Calculated properties

γ-TiCu (sheared by +2.25% between the [110] and [001] axes) was studied in PET-MAD-S 1.6 (machine-learned potential), where its E_strain equals 2.072 meV per atom and its shear stress component equals 2.072 GPa.
V7Cu (I4/mmm) was studied in HSE06 hybrid DFT, where its density of states N(E) averaged over approximately E_F ± 0.2 eV equals 0.848 states/eV per atom.
Within r²SCAN+SOC, PuRh3 (Pm-3m) (+2.4% biaxial strain parallel to (111)) is found to have a V/N of 16 Å³ per atom. Measurements on unstrained PuRh3 (Pm-3m) find a volume of 16.11 Å³/atom (diffraction).
KHCl2 (R-3m) was studied in AM05 (remark: doubtful), where its harmonic mean of the directional hole effective masses equals 2.146 m0.
C28H12F4N4O2S2 (P-1) (at 3 GPa) was studied in SCAN0, where its computed electronic band gap equals 1.5 eV.
FeZn5Cd (Ama2) was studied in r2SCAN meta-GGA, where its computed electronic band gap equals 0.0 eV.
Within HSE06 hybrid DFT, chalcopyrite CdSiP2 ((001) plane strained biaxially by +1.5%, remaining dimensions unchanged) is found to have a computed smallest direct gap of 2.003 eV, a harmonic mean of the directional hole effective masses of 0.290 m0, an E_strain of 5.405 meV per atom and an average in-plane normal stress (+ tensile, − compressive) of 2.629 GPa. Measurements on unstrained CdSiP2 (chalcopyrite, I-42d) find a smallest direct gap of 2.65 eV (293 K, thermoreflectance) and a hole mass of 0.7 m_e.
CaCoGe (P4/nmm) (at 9 GPa) was studied in r2SCAN meta-GGA, where its change in cell volume equals -9.820 %.
AlB2-type VB2 (P6/mmm) (on the lattice of MnB2) was studied in DFT (PBEsol), where its mean NN distance equals 1.899 Å and its mean distance between the vanadium site and the 12 closest atoms equals 2.247 Å.
Ga2Ge2O7 (C2/c) was studied in DFT-LDA, where its computed electronic band gap equals 2.7 eV.
Pt3Ni3Cd2 (Pmmm) (ferromagnetic) was studied in DFT (PBEsol), where its E_f equals -0.1 eV atom⁻¹.
Ag2Cu5 (C2/c) was studied in SevenNet-l3i5 (machine-learned potential), where its incompressibility equals 127 GPa.